[DFT-r2SCAN] Ti5SiN8 in F-43m, -2% biaxial strain in the (001) plane: direction-averaged hole mass mh (harmonic mean) = 0.677 m₀, ΔE vs. the undeformed cell = 11.85 meV/atom, ⟨σ∥⟩ (tension positive) = -9.131 GPa
[DFT (LDA)] indium monotelluride in R3m: bulk modulus K = 27 GPa [measured: InTe (I4/mcm): bulk modulus = 28.7 GPa (high-pressure diffraction)]
[DFT-PBE] thulium nickel borocarbide in I4/mmm, +4.5% shear strain between [001] and [100]: magnetic moment per atom = 0.24 Bohr magnetons per atom
[PBE+D3(BJ)] TiSn2S4Se2 in P-3m1, +1.6% biaxial strain in the (0001) plane, other dimensions held (remark: doubtful: the gap is so narrow that the bands may be inverted): effective mass of electrons = 0.46 m₀
[DFT-PBE] La3Ni2Ga9 in Immm: cell parameter a = 4.340 angstrom, lattice parameter b = 10.01 angstrom, c = 12.57 angstrom
[DFT (LDA)] ordered BaZr0.5Hf0.5O3 in Fm-3m (remark: doubtful: it includes the strain energy of another functional's geometry): E_f = -3.69 eV/atom
[DFT-r2SCAN] AuAlSe2 in P3m1: density of electronic states g(E) within roughly 0.2 eV on either side of the Fermi level = 0.178 states/eV per atom, ⟨vF⟩ = 2.665 10⁵ m/s
[DFT-r2SCAN] Pd4Se in P-421c: cell parameter a = 5.278 angstrom, c = 5.696 angstrom, theoretical density = 10.56 g/cc, mean NN distance = 2.472 angstrom, shortest Pd nearest-neighbour distance = 2.472 angstrom, largest Pd–ligand distance in the first coordination shell = 3.141 angstrom [measured: a = 5.23, c = 5.646 Å, density = 10.74 g/cm³ (pycnometry)]
[DFT-r2SCAN] CoNiAl2 in P4/mmm, at 16 GPa: lowest zone-centre optic mode frequency (negative when imaginary) = 219.4 cm⁻¹
[MACE-MPA-0 (machine-learned potential)] scandium aluminate in I4/mcm: E_f = -3.22 eV/atom
[DFT-PBEsol] Al5P3As2 in R3m: volume per atom = 21.4 A^3/atom
[DFT-PBE] strontium selenate in F-43m (remark: doubtful): direction-averaged hole mass mh (harmonic mean) = 1.984 m₀
[PET-OMat-S (machine-learned potential)] titania (anatase), -1.5% uniaxial strain along [001]: lowest zone-centre optic mode frequency (negative when imaginary) = 94.06 cm⁻¹
[PET-OMAD-S (machine-learned potential)] SrZrPt2Ga2 in Imm2, at 0.5 GPa: volume per atom = 19.7 A^3/atom
[MACE-MPA-0 (machine-learned potential)] HfSiC2 in P63mc (remark: doubtful: it relaxed to a cell whose proportions differ from the given one's by over 8%): E_f = -0.04 eV/atom
[DFT-PBE] ErFe4Ge2 in Pnnm: cell parameter a = 6.603 angstrom, lattice parameter b = 7.619 angstrom, c = 4.081 angstrom